{"compound": "LiYRhAs", "space_group": "F-43m", "method": "hybrid DFT (HSE06)", "calculated E_g^dir [eV]": 0.848}
{"compound": "Mg2ZnCdPt2O8", "space_group": "Imm2", "system": "+1% uniaxial strain along [010], other dimensions held", "method": "HLE17", "calculated E_g^dir [eV]": 1.638}
{"compound": "BeZn3S4", "space_group": "P-43m, #215", "method": "hybrid DFT (HSE06)", "calculated E_g^dir [eV]": 4.036}
{"compound": "SnSe", "space_group": "R-3m, #166", "method": "r2SCAN+rVV10", "calculated E_g^dir [eV]": 0.147, "measured": "SnSe (orthorhombic (GeS-type, Pnma)): smallest direct gap = 1.07 eV (single crystal, 20 K, photoreflectance)"}
{"compound": "CsKZrF6", "space_group": "P312, #149", "system": "-3% biaxial strain in the (10-10) plane", "method": "HSEsol", "calculated E_g^dir [eV]": 8.920}
{"compound": "Rb2NbSeBr3F2", "space_group": "Fmm2, #42", "method": "hybrid DFT (HSE06)", "calculated E_g^dir [eV]": 2.751, "hole eff. mass (directional harmonic avg.) [m_0]": 1.365}
{"compound": "Cu4Cd2SiGeS8", "space_group": "Pm, #6", "method": "DFT (r2SCAN)", "calculated E_g^dir [eV]": 1.069}
{"compound": "ZnAlPTe", "space_group": "R3m, #160", "method": "hybrid DFT (HSE06)", "calculated E_g^dir [eV]": 2.005}
{"compound": "LiBSe2", "space_group": "I-42d, #122", "system": "at 3 GPa", "method": "DFT (LDA)", "calculated E_g^dir [eV]": 1.840}
{"compound": "LuSeO3F", "space_group": "P21/m", "system": "on the lattice of InSeO3F", "method": "DFT (r2SCAN)", "calculated E_g^dir [eV]": 4.223}
{"compound": "Ge3SiO8", "space_group": "P2/m, #10", "method": "TASK", "calculated E_g^dir [eV]": 3.880}
{"compound": "ScAgO2", "space_group": "P63/mmc", "system": "+1% biaxial strain in the (0001) plane", "method": "DFT (r2SCAN)", "calculated E_g^dir [eV]": 3.139}
{"compound": "spinel CdAl2O4", "system": "+4.5% shear strain between [110] and [001]", "method": "evGW0@r2SCAN", "calculated E_g^dir [eV]": 4.936}
{"compound": "MgLaCuP2", "space_group": "P3m1, #156", "system": "-1.6% biaxial strain in the (11-20) plane", "method": "hybrid DFT (HSE06)", "calculated E_g^dir [eV]": 1.836, "strain energy [meV/atom]": 5.625, "direction-averaged in-plane stress σ_ip (positive for tension) [GPa]": -2.779}
{"compound": "GaAlBP3", "space_group": "P3m1, #156", "system": "+1.5% biaxial strain in the (0001) plane", "method": "GW (G0W0@HSE06)", "calculated E_g^dir [eV]": 2.094}
{"compound": "ZrPbO4", "space_group": "I-4m2, #119", "method": "DFT (r2SCAN)", "calculated E_g^dir [eV]": 2.315}